Task: estimate the r2SCAN result for ThBeAl (P-6m2).
Answer: mean atomic volume 21.0 Å3/atom

Q: What does r²SCAN+rVV10 give for RbBaSb (P6_3/mmc)?
A: The mean atomic volume is 39.6 Å3/atom.

Task: estimate the PBEsol result for Th2Sb3Se (P4mm).
Answer: mean atomic volume 27.4 Å3/atom

Q: What does r2SCAN give for Sr5Ga5Si3H2 (R3m)?
A: The mean atomic volume is 22.9 Å3/atom.

Q: What does r2SCAN give for Na2MgGeO4 (Pc)?
A: The mean atomic volume is 13.3 Å3/atom.

Task: estimate the r²SCAN+rVV10 result for LiBiS2 (C2/m).
Answer: mean atomic volume 21.3 Å3/atom

Task: estimate the r²SCAN+rVV10 result for Cd5Te4Cl2 (R3m).
Answer: mean atomic volume 33.5 Å3/atom

Q: What does r2SCAN give for Li6MgBr6Cl2 (R3m)?
A: The mean atomic volume is 21.1 Å3/atom.

Task: estimate the r²SCAN+rVV10 result for LiWO2N (Cc).
Answer: mean atomic volume 10.4 Å3/atom

Task: estimate the r2SCAN result for LaOBr (P4/nmm).
Answer: mean atomic volume 21.8 Å3/atom
In the lab, it shows a volume of 21.31 Å³/atom (diffraction).

Q: What does r2SCAN give for Na5Pt6Ge6 (Im-3m)?
A: The mean atomic volume is 18.9 Å3/atom.

Q: What does r²SCAN+rVV10 give for SiBr2 (Pnma)?
A: The mean atomic volume is 30.9 Å3/atom.
In the lab, SiBr2 (C2/c) shows a volume of 34.42 Å³/atom (250 K, diffraction).

Task: estimate the r2SCAN result for SrHgS2 (R-3m).
Answer: mean atomic volume 34.0 Å3/atom

Q: What does r²SCAN+rVV10 give for TiO (titanium monoxide) (P-62m)?
A: The mean atomic volume is 10.2 Å3/atom.
In experiments on TiO (Fm-3m), the volume is 9.11 Å³/atom (diffraction).

Q: What does r²SCAN+rVV10 give for LiPdBi (I4mm)?
A: The mean atomic volume is 18.3 Å3/atom.

Task: estimate the r2SCAN result for Sc2NF (R-3m).
Answer: mean atomic volume 12.3 Å3/atom

Task: estimate the r²SCAN+rVV10 result for rock salt silver(II) oxide.
Answer: mean atomic volume 12.1 Å3/atom
Experimentally, AgO (C2/c) has a volume of 13.33 Å³/atom (diffraction).

Q: What does r²SCAN+rVV10 give for CsAsO2 (Cc)?
A: The mean atomic volume is 22.3 Å3/atom.

Task: estimate the r²SCAN+rVV10 result for Mn3SeS2 (Immm).
Answer: mean atomic volume 17.9 Å3/atom

Task: estimate the r²SCAN+rVV10 result for Rb2ZrS4 (Pbca).
Answer: mean atomic volume 27.7 Å3/atom

Q: What does r²SCAN+D4 give for P3N3Cl6 (R32)?
A: The mean atomic volume is 27.1 Å3/atom.
Experimentally, P3N3Cl6 (Pnma) has a volume of 23.65 Å³/atom (diffraction).

Task: estimate the PBEsol result for LiPt2Hg (P4/mmm).
Answer: mean atomic volume 15.3 Å3/atom

Q: What does r2SCAN give for MgTiTeO6 (P312)?
A: The mean atomic volume is 11.2 Å3/atom.

Q: What does r2SCAN give for scheelite-type potassium perrhenate?
A: The mean atomic volume is 16.9 Å3/atom.
In the lab, KReO4 (I41/a) shows a volume of 16.92 Å³/atom (diffraction).

Task: estimate the r2SCAN result for ErGa4 (Cmmm).
Answer: mean atomic volume 18.5 Å3/atom

Task: estimate the r2SCAN result for MnPd2Cu (Fm-3m).
Answer: mean atomic volume 14.0 Å3/atom

Task: estimate the r²SCAN+rVV10 result for CsSeCN (Pnma).
Answer: mean atomic volume 27.0 Å3/atom

Q: What does r2SCAN give for ZnBeBr4 (I-4)?
A: The mean atomic volume is 28.0 Å3/atom.

Task: estimate the r²SCAN+rVV10 result for Ta2NiTe5 (Cmcm).
Answer: mean atomic volume 26.9 Å3/atom

Task: estimate the r2SCAN result for CoMnN2 (R-3m).
Answer: mean atomic volume 8.4 Å3/atom

Q: What does r²SCAN+rVV10 give for Cu2TeBr6 (R-3)?
A: The mean atomic volume is 27.7 Å3/atom.

Q: What does r2SCAN give for ilmenite NaSbO3 (R-3)?
A: The mean atomic volume is 13.0 Å3/atom.
Experiment gives it a volume of 12.92 Å³/atom (diffraction).